1. PbSi7C8 in P3m1: GFN1-xTB (tight binding) mean electron effective mass 0.67 m_e
2. KBe2BO3F2 in R-3c: HSE06 theoretical smallest direct gap 8.059 eV; vs observed: KBe2BO3F2 (R32): optical gap = 9.7 eV (7 K, lowest)
3. PbSi5C6 in P3m1: PBEsol volume 11.5 Å³/atom
4. Y₃Sc₂AlN₆ in Cm: PBEsol formation energy -1.73 eV/atom
5. Co₃SeSn₂Te in R3m: PBEsol formation energy -0.15 eV/atom
6. InGaZnO4 in R3m, -1.5% biaxial strain in the (0001) plane: PBE lattice constant a 3.306 Å, lattice constant c 26.47 Å, density 6.242 g/cm³, mean distance to the nearest neighbour 2.001 Å, shortest distance from In to its first shell of neighbours 2.204 Å, longest distance from In to its first shell of neighbours 2.205 Å; vs observed: InGaZnO4 (R-3m): density = 6.1 g/cm³ (single crystal, epitaxial film, X-ray reflectivity)
7. lithium cobalt phosphate (LiCoPO₄) in Pnma, uniaxial ε_[010] = +3%, ε_⊥ = 0: LDA net magnetic moment 0.43 μB/atom; vs observed: unstrained LiCoPO4 (olivine, orthorhombic, Pnma): saturation moment per atom = 0.5143 μB (along b, pulsed-field magnetization)
8. GaAlNP in Pmm2: PET-OMAD-S (machine-learned potential) volume 15.1 Å³/atom